Calculated properties

With DFT-LDA, we obtain for GeSi3 (P3m1) an atomic volume of 20.3 Å^3/atom.

Calculations on tetragonal ordered Sn0.0625Ge0.0625Si0.875 (P-42m) with DFT (PBE) yield an a-axis lattice constant of 5.557 Å, a lattice constant c of 11.11 Å, a mass per unit volume of 2.829 g/cm^3 and an average nearest-neighbor distance ⟨d_NN⟩ of 2.392 Å.

Calculations on trigonal ScGe2InTe5 (P3m1) (external pressure of 4 GPa) with rev-vdW-DF2 yield an average DOS within approximately ±0.2 eV of the Fermi level of 0.421 states/eV per atom.

With PET-OMat-S (machine-learned potential), we obtain for monoclinic Sc4Al3N7 (C2/m) an atomic volume of 10.3 Å^3/atom.

Calculations on hexagonal ordered BaHfSe1.5Te1.5 (P-6m2) (external pressure of 2 GPa) with DFT (PBE) yield a dilatation ΔV/V of -5.462 %.

Calculations on cubic perovskite KPbBr3 (Pm-3m) with DFT (PBEsol) yield a hole effective mass (harmonic mean over directions) of 0.126 m_0, a G_Hill of 7.70 GPa, a polycrystalline Young's modulus (Hill) of 20.65 GPa, a single-crystal elastic constant C11 of 52.76 GPa and a single-crystal elastic constant C12 of 5.94 GPa.

Calculations on monoclinic In2AsAlN4 (Pm) with DFT-LDA (remark: doubtful: the gap is so narrow that the bands may be inverted) yield a hole effective mass (harmonic mean over directions) of 0.682 m_0.

Calculations on β-TaNO (P21/c) (+1.6% biaxial strain in the (010) plane) with DFT (PBE) yield a computed min. direct gap of 2.333 eV. In the lab, unstrained TaNO (P21/c) shows a smallest direct gap of 2.67 eV (powder, optical).

Calculations on rhombohedral ScSbSe2Te (R3m) with DFT-LDA yield a lowest zone-center optical phonon frequency (negative if imaginary) of 54.32 cm^-1.

With r2SCAN meta-GGA, we obtain for rhombohedral NiAgCu4Al2 (R3m) (under uniaxial strain of +1.6% in the [11-20] direction) an atomic volume of 12.7 Å^3/atom.

With DFT-LDA, we obtain for fluorite-type CoSi2 (Fm-3m) (under uniaxial strain of +2.4% in the [111] direction) a computed bandgap energy of 0.00 eV.

With GFN1-xTB (tight binding), we obtain for orthorhombic AlB3N2P2 (Amm2) (remark: doubtful: it relaxed to a cell whose proportions differ from the given one's by over 8%) an effective mass of electrons of 0.35 m_0.

Calculations on cubic ordered Ta0.5Nb0.5Cr2 (F-43m) ((001) in-plane biaxial strain of -1%) with SevenNet-l3i5 (machine-learned potential) yield an atomic volume of 13.9 Å^3/atom.

With PET-MAD-S 1.6 (machine-learned potential), we obtain for trigonal HfZrTiN3 (P3m1) a bulk elastic modulus of 222 GPa.

Calculations on monoclinic ordered Ge0.5Si0.5O2 (C2/m) with vdW-DF-cx yield a hole effective mass (harmonic mean over directions) of 1.286 m_0.

With PW91, we obtain for cubic ReTe2 (Pa-3) a net magnetization of 0.27 μ_B/atom.

Calculations on hexagonal ZnSiN2 (P-6m2) (external pressure of 1.5 GPa) with rev-vdW-DF2 yield an atomic volume of 11.8 Å^3/atom.

With DFT (PBE), we obtain for a sheet of WS2 (+2% uniaxial strain in its plane, at right angles to a shortest lattice vector, other dimensions held) (remark: without LO-TO splitting) a highest-frequency Γ mode without LO–TO splitting of 423 cm^-1.

With DFT (PBE), we obtain for Fe3Co2Ni (Cmmm) (+3% biaxial strain in the (001) plane) a longest Ni bond length in the first coordination shell of 2.865 Å and a lattice strain perpendicular to the (001) planes of -5.197 %.

Calculations on Fe5Pt2Ni3 (P4/mmm) (+1% biaxial strain in the (001) plane) with DFT (PBEsol) yield a lattice strain perpendicular to the (001) planes of -1.119 %.

With DFT (PBEsol), we obtain for monoclinic HfWO5 (Pm) ((001) in-plane biaxial strain of -1%) a computed bandgap energy of 0.40 eV.

Calculations on Zn2STe (R3m) (-0.8% biaxial strain in the (0001) plane) with DFT (PBEsol) yield a computed min. direct gap of 0.243 eV.

Calculations on monoclinic YScSi2O7 (C2) ((001) in-plane biaxial strain of +1%) with DFT (PBE) yield a strain energy E_s of 1.515 meV/atom and an average of the two in-plane principal stresses (tension taken as positive) of 2.130 GPa.

Calculations on monoclinic ordered Hf0.5Zr0.5MoO4 (P2/m) with DFT (PBEsol) yield a net magnetization of 0.33 μ_B/atom.